DFT results

Formula  Symmetry  System  Theory  Mean atomic volume [Å^3/atom]  experiment
CdHgSSe  R3m  -1.5% biaxial strain in the (0001) plane  PBEsol  26  -
YErV2O8  I-4  -1.5% biaxial strain in the (001) plane  MACE-MPA-0+D3(BJ) (machine-learned potential)  12  -
Cd5Se2Te3  I-4m2  at 4 GPa  bond-order (force field)  29  -
MnBi  P63/mmc  -  AM05  22  volume 24.50 Å³/atom (diffraction)